Computed values

Compound & Symmetry & System & Theory & Remark & Highest zone-center phonon frequency [cm⁻¹] & measured \\
\hline
KNa2AsO4 & I-42m & - & DFT-PBEsol & without LO-TO splitting & 770 & - \\
2H-Si$_{0.5}$Ge$_{0.5}$ & - & ε = -3.6% along [0001], all other strain components zero & DFT (r2SCAN) & without LO-TO splitting & 435 & Si0.5Ge0.5 (diamond-type random alloy, Fd-3m): highest zone-centre phonon 490 cm⁻¹ (film, 300 K, Raman scattering) \\
ZnCdMgO$_3$ & Cm & - & MACE-MPA-0+D3(BJ) (machine-learned potential) & without LO-TO splitting & 522 & - \\
rock-salt TaC & Fm$\bar{3}$m & ε = +3% along [001], all other strain components zero & DFT-PBEsol & without LO-TO splitting & 560 & - \\
WSeTe & - & atomically thin sheet & DFT (r2SCAN) & without LO-TO splitting & 282 & - \\
half-Heusler FeTaSb & - & - & DFT-PBEsol & without LO-TO splitting & 278 & - \\
ordered W$_{0.25}$Mo$_{0.75}$N & P$\bar{3}$m1 & - & PET-OMAD-S (machine-learned potential) & without LO-TO splitting & 619 & - \\
hcp Ir & P63/mmc & at 10 GPa & GFN1-xTB (tight binding) & without LO-TO splitting & 125 & - \\
Zr$_2$P$_2$S & P6$_3$/mmc & - & PET-MAD-S 1.6 (machine-learned potential) & doubtful: it relaxed to a cell whose proportions differ from the given one's by over 8%; without LO-TO splitting & 372 & - \\
Hf$_2$GeO$_6$ & P$\bar{3}$m1 & - & DFT-PBEsol & without LO-TO splitting & 596 & - \\
ordered Mg$_{0.5}$Zn$_{0.5}$O & R$\bar{3}$m & [1$\bar{1}$00] axis strained uniaxially by -1% & rigid-ion Morse (force field) & without LO-TO splitting & 710 & - \\
Mo$_3$Ti$_2$NbN$_6$ & P3m1 & - & SevenNet-l3i5 (machine-learned potential) & without LO-TO splitting & 614 & - \\
CsCl-type AlNi & - & - & DFT-PBE & without LO-TO splitting & 294 & - \\
CrAgTe$_2$ & R3m & (0001) in-plane biaxial strain of +3% & DFT (LDA) & without LO-TO splitting & 215 & - \\
ordered Ga$_{0.5}$In$_{0.5}$ZrN$_2$ & Cmmm & - & PET-OMat-S (machine-learned potential) & without LO-TO splitting & 524 & - \\
B2 RuTa & Pm$\bar{3}$m & - & DFT-PBE & without LO-TO splitting & 131 & - \\
AlGa$_2$As$_3$ & Imm2 & (001) in-plane biaxial strain of -2% & PET-OMAD-S+D3(BJ) (machine-learned potential) & without LO-TO splitting & 375 & - \\
TiRhAl2 & R-3m & - & PET-OMat-S (machine-learned potential) & without LO-TO splitting & 337 & - \\
BaCaSn2O6 & P4/mmm & - & MACE-MPA-0 (machine-learned potential) & without LO-TO splitting & 746 & - \\
AlScO$_3$ & I4/mcm & - & SevenNet-l3i5 (machine-learned potential) & without LO-TO splitting & 857 & - \\
SnCSi & Cm & - & PET-OMat-S (machine-learned potential) & without LO-TO splitting & 721 & - \\
CsAs$_4$F$_{13}$ & I$\bar{4}$ & - & DFT-PBEsol & without LO-TO splitting & 657 & - \\
BiCuSeO & P4/nmm & at 16 GPa & DFT (LDA) & without LO-TO splitting & 491 & - \\
ordered ZnS$_{0.5}$Se$_{0.5}$ & P3m1 & - & DFT (LDA) & without LO-TO splitting & 321 & - \\
CuBr-IV & - & - & optB88-vdW & without LO-TO splitting & 170 & CuBr (F-43m): highest zone-centre phonon 138 cm⁻¹ (single crystal, 80 K, Raman) \\
Mo$_3$NaO$_9$ & P6/mmm & - & DFT-PBEsol & without LO-TO splitting & 858 & - \\
ZnPbSSe & R3m & lattice parameters set to PbCdSSe values & BLYP & without LO-TO splitting & 251 & - \\
Al$_2$GaScO$_6$ & Cm & - & SevenNet-0+D3(BJ) (machine-learned potential) & without LO-TO splitting & 811 & - \\
SnNiZr & P$\bar{6}$2m & - & SevenNet-0 (machine-learned potential) & without LO-TO splitting & 195 & - \\
ZnSrSi$_2$O$_6$ & C2/c & - & rigid-ion Morse (force field) & without LO-TO splitting & 959 & - \\
NbAs & I4$_1$md & - & optB86b-vdW & without LO-TO splitting & 260 & highest zone-centre phonon 268.2 cm⁻¹ (non-centrosymmetric body-centred tetragonal (NbAs type), single crystal, 300 K, polarized micro-Raman) \\
Nb$_5$HfC$_3$Ge$_3$ & P3m1 & - & PET-OMat-S (machine-learned potential) & without LO-TO splitting & 651 & - \\